Calculated properties

The (110) surface of TaNbGa6 in Cmme (6.9 Å film) was studied in DFT-PBE, where its work function Φ equals 4.31 eV.
Within DFT (r2SCAN), orthorhombic PtZrSi2 in Pmn2_1, orthorhombic is found to have a heat of formation of -0.73 eV per atom.
Within DFT-PBE, a (010) slab of orthorhombic Ta3CN2 in Amm2, orthorhombic (4.6 Å film) is found to have a γ_surf of 3.12 J m⁻².
A (10-10) slab of hexagonal SnC in P6_3mc, hexagonal (6.2 Å film, hydrogen-capped) was studied in DFT-PBE, where its ionization energy equals 4.63 eV.
Within DFT (LDA), substitutional B on the C site (B(C)) (site 3 of 3) in rhombohedral TiHf4C5 in R-3m, rhombohedral (20% B) is found to have a density of electronic states g(E) within roughly 0.4 eV on either side of the Fermi level of 0.191 states/eV per atom.
The (010) surface of SnSiO4 in Cmmm (6.4 Å film) was studied in DFT-PBE, where its ionization energy equals 7.32 eV.
orthorhombic Si2N2O in Cmc2_1, orthorhombic was studied in MACE-MPA-0 (machine-learned potential), where its mean atomic volume equals 12.2 Å^3/atom. Experimentally, it has a volume of 11.70 Å³/atom (diffraction).
Within DFT-PBEsol, a (100) slab of tetragonal Zn4CdSe5 in I-4m2, tetragonal (6.2 Å film) (remark: doubtful: it includes the strain energy of another functional's geometry) is found to have a γ_surf of 0.48 J m⁻².
Within HSE06@PBE, a freestanding sheet of beta-GaS (4 layers) is found to have a calculated band gap Eg of 2.45 eV. Experiment gives GaS (hexagonal layered, P63/mmc) an optical gap of 3.02 eV (few layers, film, 2 layers, UV-visible absorption spectroscopy).
Substitutional Sn on the Ga site (Sn(Ga)) (site 4 of 4) in rhombohedral AlGa4As5 in R3m, rhombohedral (1 in 16) was studied in DFT-PBE, where its lattice constant a equals 4.111 angstrom, its c lattice constant equals 50.01 angstrom, its average distance from the dopant site to its 4 nearest neighbors equals 2.649 angstrom and its relative change in mean atomic volume equals 2.054 %.
Substitutional Bi on the Ti site (Bi(Ti)) in cubic TiSiO4 in F-43m, cubic (1 in 4) was studied in DFT-PBE, where its net spin magnetization integrated over the cell equals 1 μ_B and its maximum spin magnetic moment on a single atom equals 0.242 μ_B.
A neutral In vacancy (next to 4 Sb) in In3Al3P2Sb4 in P3m1 (36-atom cell, from the pure elements) was studied in DFT (LDA) (remark: doubtful: it includes the strain energy of another functional's geometry), where its E_f equals 2.04 eV.
A neutral Au vacancy (V(Au)) in orthorhombic AuK3Ge4 in Pmmn, orthorhombic (32-atom cell) was studied in DFT (LDA) (remark: doubtful), where its calculated widest gap in the density of states around EF equals 0.332 eV.
Within DFT-PBEsol, a neutral O self-interstitial (O(i)) in cubic MnBaO3 (40-atom cell) is found to have a net spin magnetization integrated over the cell of 0.000 μ_B and a maximum spin magnetic moment on a single atom of 2.170 μ_B.
The (010) surface of YSc3InN5 in Imm2 (4.6 Å film) was studied in DFT-PBEsol, where its ionization energy equals 3.71 eV.
Within DFT-PBEsol, neutral antisite Te on the Pd sublattice (Te(Pd)) (site 2 of 3) in tetragonal PdTe in P4_2/m, tetragonal (32-atom cell) is found to have a density of electronic states g(E) within roughly 0.4 eV on either side of the Fermi level of 0.357 states/eV per atom.
hexagonal BaNa4K in P-6m2, hexagonal was studied in DFT-PBEsol, where its density of electronic states g(E) within roughly 0.4 eV on either side of the Fermi level equals 0.751 states/eV per atom, its isotropic shear modulus μ (Hill approximation) equals 4.06 GPa, its Hill Young's modulus EH equals 10.34 GPa, its C11 equals 13.26 GPa, its C12 equals 5.71 GPa and its C13 equals 4.35 GPa.
Within MEAM (force field), the (11-20) surface of CSi3 in P3m1 (10.1 Å film) is found to have a γ_surf of 2.20 J m⁻².
Within PET-OMat-S (machine-learned potential), orthorhombic NiCoB2 in Pmn2_1, orthorhombic is found to have a mean atomic volume of 7.9 Å^3/atom.
Within DFT-PBEsol, orthorhombic ZrAsP in Pmc2_1, orthorhombic is found to have an average bond length from P to its 7 closest atoms of 2.732 angstrom.
Within DFT (LDA), a freestanding sheet of monoclinic Ga2TeSe in Cm, monoclinic (2 layers) (remark: doubtful) is found to have an ionization energy of 5.40 eV.
Within DFT (r2SCAN), a (100) slab of orthorhombic Ga2Ag2ZrSr in Imm2, orthorhombic (4.3 Å film) is found to have a work function Φ of 3.30 eV.
Within DFT-PBE, a neutral Ge vacancy (site 1 of 2) in Ge5SiN8 in I-4 (28-atom cell) is found to have a net spin magnetization integrated over the cell of 4 μ_B and a maximum spin magnetic moment on a single atom of 0.770 μ_B.
A neutral S vacancy (V(S)) (site 3 of 3) in trigonal Sn2S3Te in P3m1, trigonal (24-atom cell) was studied in PBE+D3(BJ), where its density of electronic states g(E) within roughly 0.4 eV on either side of the Fermi level equals 0.269 states/eV per atom.